First-principles data

dicalcium plumbide [Pnma] was studied in r2SCAN, where its V/N equals 32.6 Å³ per atom.

Within revTPSS, B19 MoPt is found to have a V/N of 14.9 Å³ per atom.

Y2CuGe4O12 [P-1] was studied in r²SCAN+U, where its V/N equals 13.2 Å³ per atom.

Within r²SCAN+rVV10, bismuth chloride [Pnma] is found to have a V/N of 26.0 Å³ per atom. Measurements on BiCl3 (Pna21) find a volume of 27.58 Å³/atom (diffraction).